Calculated properties

Task: estimate the DFT (r2SCAN) result for Y5Pd2Pt in I4/mcm.
Answer: volume 24.5 Å³ per atom

Task: estimate the DFT (r2SCAN) result for LaOSe in I4/mmm.
Answer: volume 22.4 Å³ per atom

Q: What does DFT (r2SCAN) give for V2Cr3 in I4/mmm?
A: The volume is 12.7 Å³ per atom.

Q: What does DFT (r2SCAN) give for LaCoNb2N4 in Cmcm?
A: The volume is 11.7 Å³ per atom.

Task: estimate the DFT (r2SCAN) result for Co2MnGa in P4/mmm.
Answer: volume 11.5 Å³ per atom

Q: What does DFT (r2SCAN) give for TlSrIO6 in P-31c?
A: The volume is 15.3 Å³ per atom.

Task: estimate the DFT (r2SCAN) result for Ag5BiS6 in C2/m.
Answer: volume 20.3 Å³ per atom

Q: What does DFT (r2SCAN) give for Hf2TiRh3 in P-3m1?
A: The volume is 16.4 Å³ per atom.

Q: What does r2SCAN+rVV10 give for C12H11NO3 in P-1?
A: The volume is 8.8 Å³ per atom.

Task: estimate the DFT (r2SCAN) result for TaPt2Cu in I4/mmm.
Answer: volume 14.8 Å³ per atom

Q: What does r2SCAN+rVV10 give for La8P3Te3S in R-3m?
A: The volume is 31.6 Å³ per atom.

Task: estimate the r2SCAN+rVV10 result for SbF4 in P21/c.
Answer: volume 15.1 Å³ per atom
When SbF4 (P21/c) is measured, the volume is 15.59 Å³/atom (diffraction).

Q: What does DFT (r2SCAN) give for YCo2In in Pmma?
A: The volume is 18.2 Å³ per atom.

Q: What does DFT (r2SCAN) give for Ca2Ni4AlP3 in P-4m2?
A: The volume is 14.5 Å³ per atom.

Task: estimate the DFT (r2SCAN) result for Li3NpTi2S6 in P-1.
Answer: volume 18.0 Å³ per atom

Q: What does r2SCAN+rVV10 give for Ba3SrPo4 in Cmmm?
A: The volume is 44.1 Å³ per atom.

Q: What does DFT (r2SCAN) give for ZrFeBC in P4/nmm?
A: The volume is 10.8 Å³ per atom.

Q: What does r2SCAN+rVV10 give for Sn3Bi2Sb6 in R-3m?
A: The volume is 30.7 Å³ per atom.

Q: What does DFT (r2SCAN) give for Y3Zn3Ge in Imm2?
A: The volume is 22.3 Å³ per atom.

Q: What does r2SCAN+rVV10 give for Ag2MnInSe4 in I-4?
A: The volume is 26.1 Å³ per atom.

Q: What does r2SCAN+rVV10 give for C6H4F3N in P212121?
A: The volume is 10.0 Å³ per atom.
In experiments on it, the volume is 10.79 Å³/atom (200 K, diffraction).

Task: estimate the DFT (r2SCAN) result for La2MgAl2 in P4/mbm.
Answer: volume 28.4 Å³ per atom

Task: estimate the DFT (r2SCAN) result for Ti8Pt7Al15 in Imm2.
Answer: volume 15.4 Å³ per atom

Task: estimate the DFT (r2SCAN) result for Sc4FeGe8 in Pmm2.
Answer: volume 17.9 Å³ per atom